DFT results

ZrGa2S4 (P3m1) by r²SCAN+rVV10 → density 3.81 g/cm³, cohesive energy 4.68 eV/atom
In2LaI5 (Amm2) by a calculation of effective masses (r²SCAN on HSE06+D3's structure, without spin-orbit coupling) → hole mass in the lightest direction 0.28 mₑ, density-of-states mass of the holes 1.45 mₑ, holes' distance to the next band at their edge 0.17 eV, holes' least distance to the next band, among the states near their edge 0.01 eV, distance from the holes' edge to the other spin's 0.00 eV
InGa3TeSe3 (R3m) by r²SCAN+rVV10 with independent particles and HSE06's gap, at long wavelengths → long-wave birefringence by independent particles 0.034, long-wave refractive index by independent particles 2.78
Na3Sm2B3O9 (Amm2) by DFT-HSE06 (remark: 4f levels left out) → calculated band gap 5.55 eV
BaIBr (Pnma) by r²SCAN+rVV10 → static dielectric constant 8.7 [expt.: static permittivity 9.93 (orthorhombic, capacitance measurement)]
Li2SiO3 (Ama2) by r²SCAN+rVV10 → density 2.12 g/cm³, cohesive energy 5.41 eV/atom [expt.: Li2SiO3 (Cmc21): density 2.48 g/cm³]
Zr3SrN4 (R-3m) by DFT-r2SCAN → volume 13.2 Å³/atom
Ga2GeO5 (C2/c) by DFT-HSE06 → calculated band gap 4.46 eV
KIr2Ge2 (I4/mmm), wavelength: 633, thickness: 10 by r²SCAN, for the best-conducting or the mean polarisation (remark: above a zero of ε1 at 1.38 eV that is too damped to count) → energy of the lowest plasmon for the best-conducting or the mean polarisation 13.80 eV
NbHg3F6 (P-31m) by rev-vdW-DF2 → magnetic moment 0.00 μB/atom
K3BaSbTe (Pmma) by r²SCAN+rVV10 → share of the positive part of the expansion at 300 K that modes with a negative Grüneisen parameter cancel, by r2SCAN 0.0 %, adiabatic warming under pressure at 300 K by r2SCAN with dispersion forces 25.9 K/GPa
Nb17SmO44 (I-4) by DFT-r2SCAN (remark: without LO-TO splitting) → highest zone-center phonon 1001 cm-1
Sn3AuLa (I4mm) by DFT-r2SCAN → formation energy -0.43 eV/atom
HgLaO2F (Pnma) by DFT-r2SCAN → formation energy -2.55 eV/atom
IrMgTh (P-62m) by DFT-r2SCAN → density 11.37 g/cm³, cohesive energy 5.67 eV/atom, states at Fermi level 0.802 per eV per atom
CrNaSe2 (R-3m) by DFT-r2SCAN → formation energy -1.10 eV/atom
Pd3Ba4 (I-43d) by a learned potential, Reuss's bound at 300 K, on a structure that the potential relaxed and DFT didn't → Reuss bulk modulus at 300 K by a learned potential 28.2 GPa
KNbWO6 (P2) by DFT-r2SCAN → magnetic moment 0.00 μB/atom
LaAgGa (I41md) by DFT-r2SCAN → magnetic moment 0.00 μB/atom
Li2CsBrCl2 (Immm) by r²SCAN+rVV10 → density 3.24 g/cm³, energy above competing phases 36 meV/atom, cohesive energy 3.42 eV/atom
Na3TaO4 (C2/m) by DFT-r2SCAN → density 4.54 g/cm³, cohesive energy 5.30 eV/atom
TaRu2Ge (C2/m) by DFT-r2SCAN → formation energy -0.41 eV/atom
Cd2Th3C (P4132) by DFT-PBEsol → formation energy -0.19 eV/atom
AgO (P4/mbm) by DFT-r2SCAN → width of the clear window above the lowest plasmon 0.00 eV, width of the hyperbolic range of photon energy 0.11 eV, chroma C* 18, lightness L* 60, redness a* -8, yellowness b* -16
PtPdSeBr2 (Imm2) by DFT-HSE06 → calculated band gap 1.64 eV
Mg3SbBr3 (Pm-3m) by r²SCAN+rVV10 → density 4.00 g/cm³, energy above competing phases 95 meV/atom, cohesive energy 2.99 eV/atom
CaCr2Se4 (P2/m) by DFT-r2SCAN → hole mass in the heaviest direction 2.28 mₑ, holes' distance to the next band at their edge 0.15 eV, electrons' least distance to the next band, among the states near their edge 0.58 eV, holes' least distance to the next band, among the states near their edge 0.08 eV
SnTh2 (P63/mmc) by DFT-r2SCAN → magnetic moment 0.00 μB/atom
Al4Mo2CaH (I4/mmm) by DFT-r2SCAN → magnetic moment 0.00 μB/atom
BiAgS2 (R-3m) by DFT-r2SCAN → volume 22.3 Å³/atom [expt.: BiAgS2 (P-3m1): volume 22.79 Å³/atom (diffraction)]
TaK3O4 (Pmn21) by DFT-r2SCAN (remark: without LO-TO splitting) → highest zone-center phonon 838 cm-1
ordered SnSe0.5S0.5 (R3m) by DFT-r2SCAN → magnetic moment 0.00 μB/atom